With r2SCAN, we obtain for La1 Mn1 Rh2 Y1 (Imm2) an electronic density of states near the Fermi level (within about 0.4 eV) of 0.658 states/eV per atom, a spin polarisation near the Fermi level of -16.64 %, a maximum spin magnetic moment on a single atom of 4.011 Bohr magnetons and a ΔE relative to the Pmmm configuration of -4.291 meV/atom. With PET-OMat-S (machine-learned potential), we obtain for Fe3Ir2Pt4Ni3 (P2/m) (remark: without LO-TO splitting) a maximum zone-center phonon frequency (no LO-TO splitting) of 238 1/cm. Calculations on N1 O3 Sr2 Ta1 (Immm) (under an applied pressure of 6 GPa) with PBEsol yield a cell volume per atom of 14.0 Å3/atom. Calculations on Ge1 Ni2 Pd2 Si1 (P4/mmm) with PBEsol yield an electronic density of states near the Fermi level (within about 0.4 eV) of 0.466 states/eV per atom. Calculations on Ni8 Pt1 (I4/mmm) (FM ordering) with PBEsol yield a cell volume per atom of 11.0 Å3/atom. Calculations on Mg2Cd2ZnO5 (Cm) with PBEsol yield a ΔEf of -1.77 eV atom⁻¹. With RPA@r2SCAN, we obtain for C4 Ta1 Ti1 W2 (P2/m) a ΔEf of -0.39 eV atom⁻¹. With HSE06, we obtain for Ca2 Ge1 O6 Sn1 (I4/m) a cell volume per atom of 11.4 Å3/atom. With HSE06, we obtain for Au1 Ba1 Ga2 (Cmcm) a ΔEf of -0.55 eV atom⁻¹. Calculations on Cl4 F1 K2 Ti1 (P4/mmm) with OFR2 yield a theoretical band gap Eg of 0.38 eV. With rSCAN, we obtain for As4 Ti1 Zr3 (P3m1) a cell volume per atom of 19.6 Å3/atom. Calculations on Bi2 Ga1 Ti3 Zr3 (P6̄2m) (+2.4% (0001) biaxial strain) with r2SCAN yield a cell volume per atom of 21.3 Å3/atom. Calculations on yttrium monosulfide (P6₃/mmc) (starting from the wurtzite structure) with PBEsol yield an electronic density of states near the Fermi level (within about 0.2 eV) of 0.725 states/eV per atom, an average Fermi velocity of 4.550 10⁵ m/s and an energy relative to the rock-salt phase of 282.1 meV/atom. Calculations on Os1 Pd8 (I4/mmm) with PET-OMat-S (machine-learned potential) yield a lowest ω_opt(Γ) (< 0 if imaginary) of 99.20 1/cm. With EV93, we obtain for Ag1 Bi1 Cu1 K4 Sb1 (Cm) (under uniaxial strain of +1% in the [001] direction) a hole effective mass (harmonic mean over directions) of 1.542 mₑ. With r2SCAN, we obtain for Hg3 Se4 Te2 Zn3 (P3m1) (under uniaxial strain of -4.5% in the [0001] direction) an avg. transverse strain εT of 1.429 %. With TASK, we obtain for wurtzite zinc sulfide (strained +3.6% in shear between [11̄00] and [112̄0]) a conduction-band effective mass of 0.24 mₑ. In experiments on unstrained ZnS (P63mc), the electron mass is 0.28 m_e (experimental value quoted from Madelung's 1992 compilation). Calculations on Co1 Cu1 Nb5 V1 (Pmm2) with PET-OMat-S (machine-learned potential) (remark: without LO-TO splitting) yield a maximum zone-center phonon frequency (no LO-TO splitting) of 289 1/cm. Calculations on silica (P2₁/c) (-3% biaxial strain in (001), no Poisson relaxation) with SevenNet-0+D3(BJ) (machine-learned potential) (remark: doubtful) yield an E_strain of 5.527 meV/atom and a mean in-plane stress (negative in compression) of -2.031 GPa. With PET-OMat-S (machine-learned potential), we obtain for Cr3 Ga1 Rh1 V3 (R3) (remark: without LO-TO splitting) a maximum zone-center phonon frequency (no LO-TO splitting) of 286 1/cm. With HSE03, we obtain for Co4 Ga1 Y4 (C2/m) (remark: doubtful: it relaxed to a cell whose proportions differ from the given one's by over 8%) a cell volume per atom of 18.8 Å3/atom. Calculations on Co10 Nb1 Ti1 (R3̄) with BEEF-vdW (remark: doubtful) yield an electronic density of states near the Fermi level (within about 0.4 eV) of 1.219 states/eV per atom, a spin polarisation near the Fermi level of -48.24 % and a maximum spin magnetic moment on a single atom of 1.384 Bohr magnetons. Calculations on Cl5 N2 P1 (P1) (under an applied pressure of 1.5 GPa) with r2SCAN+D4 (remark: doubtful) yield a conduction-band effective mass of 4.03 mₑ. With r2SCAN, we obtain for Al1 Pt2 Y1 (P6₃/mmc) an elastic constant C33 of 185.0 GPa, an elastic constant C44 of 57.80 GPa, a Voigt-Reuss-Hill Poisson ratio ν_VRH of 0.338, a polycrystalline longitudinal sound velocity of 4.258 km s⁻¹, a transverse acoustic velocity vT in polycrystalline form of 2.104 km s⁻¹ and a Debye characteristic temperature from elastic data of 265.3 K.